Calculated properties

Crystal	Symmetry	System	experiment	Functional	Remark	Result
MgHg2Zn2Se5	#119	-	-	DFT-PBEsol	-	hole effective mass mh* harmonically averaged over directions 0.114 mₑ; arithmetic mean of the Voigt and Reuss shear moduli 18.33 GPa; VRH Young's modulus 49.53 GPa; elastic stiffness c11 86.17 GPa; elastic stiffness c12 32.07 GPa
LaLuH4	#123	1 + 1 superlattice	-	DFT-r2SCAN	-	formation energy -0.73 eV atom⁻¹
In4NPAs2	#115	-	-	DFT-PBEsol	-	elastic stiffness c44 35.99 GPa; Poisson's ratio νH in the Hill approximation 0.319; hardness (Vickers, empirical estimate) 4.377 GPa; longitudinal wave speed cL in a polycrystal 4.371 km s⁻¹; aggregate shear-wave velocity VS 2.252 km s⁻¹; θD from the mean sound velocity 261.2 K
SrSn3O4	#190	-	-	PBEsol+D3(BJ)	-	hole effective mass mh* harmonically averaged over directions 0.813 mₑ
Ca3PIBr2	#123	-	-	B1WC	-	calculated lowest direct band-gap energy E_dir 2.263 eV
BaSrW2O8	I-4m2	-	-	DFT-PBEsol	-	min. optical phonon freq. at Γ (imag. as negative) 52.71 cm⁻¹
SrLa2Te2F4	#139	-	-	SevenNet-0+D3(BJ) (machine-learned potential)	-	arithmetic mean of the Voigt and Reuss shear moduli 27.49 GPa; VRH Young's modulus 71.68 GPa; elastic stiffness c11 108.9 GPa; elastic stiffness c12 50.86 GPa; elastic stiffness c13 41.88 GPa; elastic stiffness c33 74.06 GPa
Cl	#64	-	volume 27.89 Å³/atom (55 K, diffraction)	BLYP+D3	-	volume 27.7 Å³ per atom
monoclinic HfMo2O8	#15	+2% biaxial strain in the (001) plane, other dimensions held	-	DFT-r2SCAN	-	min. optical phonon freq. at Γ (imag. as negative) 69.01 cm⁻¹; ε∞ (isotropic average) 4.386; long-wavelength refractive index n∞ averaged over polarisation directions 2.094
V5Si	Cmmm	-	-	DFT-r2SCAN	-	min. optical phonon freq. at Γ (imag. as negative) 144.8 cm⁻¹
B3P2Sb	#44	-	-	DFT-PBEsol	doubtful	ε(0) 10.9
W4AlGe	#97	-	-	PET-OMAD-S (machine-learned potential)	-	min. optical phonon freq. at Γ (imag. as negative) 106.3 cm⁻¹
YMoN3	#11	-	-	DFT-r2SCAN	-	calculated E_gap 1.52 eV
Ir2CuPtAl4	#21	-	-	DFT (LDA)	-	volume 13.5 Å³ per atom
defect stannite ZnGa2Se4	I-42m	-	-	N12	doubtful	ε∞ (isotropic average) 7.475; long-wavelength refractive index n∞ averaged over polarisation directions 2.734
AlCu	#191	+2.4% uniaxial strain along [1-100]	unstrained AlCu (C2/m): volume 14.03 Å³/atom (diffraction)	DFT-r2SCAN	-	volume 15.0 Å³ per atom